Calculated properties

Q: What does CHGNet 0.3.0 (machine-learned potential) give for Sr2CuWO6 (space group I4/m) (+0.75% biaxial strain in the (100) plane)?
A: The volume per atom is 13.1 Å³/atom.
Measurements on unstrained Sr2CuWO6 (I4/m) find a volume of 12.32 Å³/atom (diffraction).

Q: What does HSEsol give for Ca2ScPt7P3 (space group #119)?
A: The volume per atom is 16.6 Å³/atom.

Task: estimate the OFR2 result for Zr5Te4 (space group I4/m) (+1.6% biaxial strain in the (001) plane, other dimensions held).
Answer: DOS near E_F (about ±0.2 eV) 0.669 states/eV per atom

Q: What does r2SCAN meta-GGA give for Nb4CoPtAl6 (space group P-3m1) (-2.4% biaxial strain in the (0001) plane)?
A: The volume per atom is 14.6 Å³/atom.

Task: estimate the r2SCAN meta-GGA result for scandium(III) selenide (Sc2Se3) (space group #148).
Answer: hole effective mass m_h* harmonically averaged over directions 0.352 m₀

Task: estimate the r2SCAN meta-GGA result for Y2PdZnO6 (space group #148).
Answer: volume per atom 11.7 Å³/atom

Task: estimate the DFT (PBEsol) result for MnFe2Ni8 (space group C2/m).
Answer: DOS near E_F (about ±0.4 eV) 1.117 states/eV per atom, spin polarization near the Fermi level -32.61 % and highest spin moment of any atom 3.112 Bohr magnetons

Q: What does HSE12 give for CaAl2Bi2 (space group P63/mmc)?
A: The computed E_gap is 0.29 eV.

Task: estimate the HSE06 hybrid DFT result for PZO (PbZrO3) (space group #148) (uniaxially strained by +1% along [0001]) (remark: doubtful: it relaxed to a cell whose proportions differ from the given one's by over 8%).
Answer: computed minimum vertical band gap 4.902 eV, hole effective mass m_h* harmonically averaged over directions 0.681 m₀, strain energy per atom 0.355 meV per atom and applied uniaxial stress (σ > 0 for tension) 0.073 GPa

Task: estimate the DFT (PBEsol) result for ScZr4TiSn4 (space group #83).
Answer: minimum optical phonon frequency ω_min at the Γ point (imaginary modes negative) 80.58 1/cm

Task: estimate the DFT (PBEsol) result for Nb8Re (space group I4/mmm).
Answer: compression modulus 201 GPa

Q: What does r2SCAN meta-GGA give for IrCo2Ni2 (space group #12)?
A: The volume per atom is 11.6 Å³/atom.

Q: What does HSE06 hybrid DFT give for UCo3 (space group #166) (+1.5% isotropic strain within the (0001) plane)?
A: The DOS near E_F (about ±0.4 eV) is 0.763 states/eV per atom.

Q: What does HSE06+D3 give for Ga2TeS (space group P-6m2) (P3m1 order with 0% unlike pairs) (remark: doubtful: a label or description may not fit the structure that was computed)?
A: The computed E_gap is 1.25 eV.

Task: estimate the M06-HF result for SnSi3Sb4S4 (space group P1) (on the lattice of SnSi3As4S4).
Answer: computed E_gap 4.68 eV

Q: What does BLYP give for AgCd2GaSe4 (space group #8) (-1% isotropic strain within the (010) plane)?
A: The volume per atom is 29.7 Å³/atom.